ZrS3 (space group P21/m) (+1.5% uniaxial strain along [100]) was studied in PBEsol on HSE06 bands+SOC, where its electron mobility averaged over all directions at 300 K equals 48.50 cm² V⁻¹ s⁻¹, its electron mobility μe in the loading direction at T = 300 K equals 44.65 cm² V⁻¹ s⁻¹, its μn (⊥ stress, avg., 300 K) equals 50.43 cm² V⁻¹ s⁻¹, its hole mobility μh at 300 K (averaged over directions) equals 25.93 cm² V⁻¹ s⁻¹, its hole mobility parallel to the applied stress at 300 K equals 29.82 cm² V⁻¹ s⁻¹ and its 300 K mobility of holes averaged over directions perpendicular to the stress equals 23.98 cm² V⁻¹ s⁻¹. In the lab, ZrS3 (P21/m) shows an electron mobility of 10.3 cm²/(V s) (2.3e+16 carriers per cm³, 289 K, Hall mobility, Hall effect).
TiSnS4 (space group P2221) was studied in PBEsol, where its εs equals 12.0.
Sn3S5Te (space group P31m) was studied in LDA, where its cell volume per atom equals 23.4 A^3/atom.
Na2LiAgBe4Sb4 (space group C2/m) was studied in PBEsol (remark: doubtful), where its average ε∞ equals 13.10 and its orientationally averaged refractive index in the long-wavelength limit equals 3.619.
Sr2TiGeO6 (space group Fm-3m) was studied in rigid-ion Morse (force field) (remark: without LO-TO splitting), where its top zone-centre optical mode equals 879 1/cm.
Within SCAN+rVV10, Sr2IrPdN2 (space group Pmmm) is found to have a cell volume per atom of 18.4 A^3/atom.
Within r2SCAN, Pt4ZnCuAl2 (space group Cmmm) is found to have an elastic-constant Debye temperature TD of 341.4 K.
Na2Mg2AsSb (space group P4mm) was studied in LDA, where its calculated minimum vertical band gap equals 0.648 eV.
Within r2SCAN, SnSiO4 (space group I-4) (at 2.5 GPa) is found to have a cell volume per atom of 15.9 A^3/atom.
Within HSE06, ZnInAsSe (space group R3m) (+1% biaxial strain in the (0001) plane, other dimensions held) is found to have a calculated minimum vertical band gap of 0.929 eV, a ΔE vs. the undeformed cell of 1.972 meV per atom and an average in-plane stress (tensile positive) of 1.371 GPa.
Within EAM (force field), Ta2CoAl3 (space group R-3m) (remark: doubtful: it relaxed to a cell whose proportions differ from the given one's by over 8%) is found to have a cell volume per atom of 16.0 A^3/atom.
Fe5Ge (space group C2/m) was studied in r2SCAN (remark: doubtful), where its Γ-point frequency of the computational cell's topmost phonon branch equals 299.5 1/cm.
CsHgZn3As3 (space group Pmm2) was studied in LDA, where its calculated energy gap equals 0.00 eV.
NaLiBe2Sb2 (space group P-3m1) (+2.4% uniaxial strain along [11-20]) was studied in PBEsol, where its lowest optical-branch frequency at the BZ center (negative for an imaginary mode) equals 49.77 1/cm.
Al7P2As2Sb3 (space group I-4m2) was studied in HSE06, where its calculated energy gap equals 1.51 eV.
Within MS0, Co4GeSi (space group P4/mmm) is found to have a net magnetization of 0.48 μ_B/atom.
Rb5InC2O6F2 (space group Pm) was studied in PBEsol, where its calculated energy gap equals 3.50 eV.
Within OFR2, NiGeN2 (space group P63/mmc) is found to have a cell volume per atom of 10.3 A^3/atom.
Within rev-vdW-DF2, HfPt2Se5Te (space group P3m1) (-0.8% biaxial strain in the (0001) plane) (remark: doubtful: the gap is so narrow that the bands may be crossed or inverted) is found to have a calculated energy gap of 0.09 eV.
Within SevenNet-0 (machine-learned potential), SrPbCl4 (space group P4/mmm) is found to have a formation energy of -1.91 eV atom⁻¹.
Within MACE-MPA-0 (machine-learned potential), Hg4BeS4Se (space group R3m) is found to have a formation energy of -0.23 eV atom⁻¹.
Pb3Si5Ge8 (space group R3m) was studied in r2SCAN (remark: without LO-TO splitting), where its top zone-centre optical mode equals 387 1/cm.
Within rVV10, Zr2S2SeTe (space group P3m1) is found to have a cell volume per atom of 25.7 A^3/atom.
Sc2Pb (space group P63/mmc) (on the lattice of Sc2Sn) was studied in SevenNet-l3i5 (machine-learned potential) (remark: without LO-TO splitting), where its top zone-centre optical mode equals 207 1/cm.
ScIn2GaN4 (space group C2/m) was studied in r2SCAN, where its mean distance d_avg of the 6 nearest atoms from the Ga site equals 2.191 Å.
ZrNb3Al2C2 (space group P3m1) was studied in r2SCAN, where its formation energy equals -0.66 eV atom⁻¹.
InGaAl2N4 (space group C2/m) (at 7.5 GPa) was studied in r2SCAN, where its cell parameter a equals 9.921 Å, its b equals 2.970 Å, its lattice parameter c equals 5.178 Å, its density equals 6.508 g/cm3, its ⟨dNN⟩ equals 2.038 Å and its shortest bond length from Ga to its first coordination sphere equals 2.128 Å.
Ga4Te3Se (space group P3m1) was studied in r2SCAN+D3(BJ), where its hole effective mass (harmonic mean over directions) equals 0.262 m_0.
La4Ti3O12 (space group R-3) (+2.25% biaxial strain in the (0001) plane) was studied in r2SCAN, where its cell parameter a equals 5.687 Å, its lattice parameter c equals 25.78 Å, its density equals 6.148 g/cm3, its ⟨dNN⟩ equals 2.037 Å, its shortest bond length from La to its first coordination sphere equals 2.451 Å and its distance from La to its farthest first-shell neighbor equals 2.816 Å. Measurements on unstrained La4Ti3O12 (12R, R-3) find a = 5.551, c = 26.178 Å.
TaCu5 (space group P4/mmm) was studied in HSEsol+SOC, where its calculated energy gap equals 0.00 eV.
AgPdZn2 (space group P4/mmm) was studied in MS-B86bl, where its cell volume per atom equals 14.6 A^3/atom.
Within PET-MAD-S 1.6 (machine-learned potential), SiGe5Sb8 (space group Cc) (remark: without LO-TO splitting) is found to have a top zone-centre optical mode of 323 1/cm.